Q: What does r2SCAN+rVV10 give for Hf2PtS3Se3 in P3m1?
A: The directionally averaged hole effective mass (harmonic mean) is 0.274 m0, the Hill-averaged shear modulus G<sub>H</sub> is 29.60 GPa, the Hill-averaged Young's modulus is 71.68 GPa, the C<sub>11</sub> is 156.1 GPa and the C<sub>12</sub> is 34.14 GPa.

Task: estimate the HSE result for Ca<sub>2</sub>Cs<sub>4</sub>Te<sub>3</sub>S in Cm.
Answer: maximum phonon frequency at Γ (simulation cell) 274.4 cm^-1 and ΔE<sub>mix</sub> vs. Ibam Cs<sub>2</sub>CaTe<sub>2</sub> and Ibam Cs<sub>2</sub>CaS<sub>2</sub> 3.783 meV atom⁻¹

Q: What does GGA-PBEsol give for manganese tungstate in No. 2 (cell parameters taken from CuWO4)?
A: The wavenumber of the lowest-lying optical phonon at the Brillouin zone centre (negative if imaginary) is 87.12 cm^-1.

Task: estimate the HSE result for Ti2FeH2 in I4/mmm.
Answer: wavenumber of the lowest-lying optical phonon at the Brillouin zone centre (negative if imaginary) 194.8 cm^-1

Task: estimate the GGA-PBEsol result for InGa5P3Bi3 in P3m1.
Answer: atomic volume 26.4 Å^3/atom

Q: What does HSE06+BSE give for trirutile magnesium tantalate?
A: The E<sub>b</sub> (lowest direct exciton) is 0.448 eV and the refractive index at 589 nm including excitonic effects is 2.326.
Measurements on it find a refractive index of 2.18 (along c, direct focusing in a polarizing microscope).

Q: What does r²SCAN give for MgZrF<sub>6</sub> (magnesium hexafluorozirconate) in R-3?
A: The atomic volume is 15.8 Å^3/atom.

Task: estimate the PET-OMat-S (machine-learned potential) result for Bi<sub>4</sub>Sc<sub>7</sub>Zr in I-42m.
Answer: Hill-averaged shear modulus G<sub>H</sub> 27.53 GPa, Hill-averaged Young's modulus 72.52 GPa, C<sub>11</sub> 122.4 GPa, C<sub>12</sub> 30.30 GPa, C<sub>13</sub> 37.03 GPa and C<sub>33</sub> 143.6 GPa

Task: estimate the GGA-PBEsol result for CrBaF<sub>6</sub> in R-3.
Answer: ΔE<sub>f</sub> -3.04 eV per atom

Q: What does MACE-MPA-0 (machine-learned potential) give for Ta3NbAl4 in Pm?
A: The bulk elastic modulus is 169 GPa.

Q: What does optB86b-vdW give for ZnNiPdCa<sub>2</sub> in Imm2?
A: The atomic volume is 19.9 Å^3/atom.

Task: estimate the GGA-PBEsol result for ZnCd<sub>2</sub>Mg<sub>2</sub>Te<sub>5</sub> in R3m (remark: without LO-TO splitting).
Answer: highest optical phonon frequency at Γ 276 cm^-1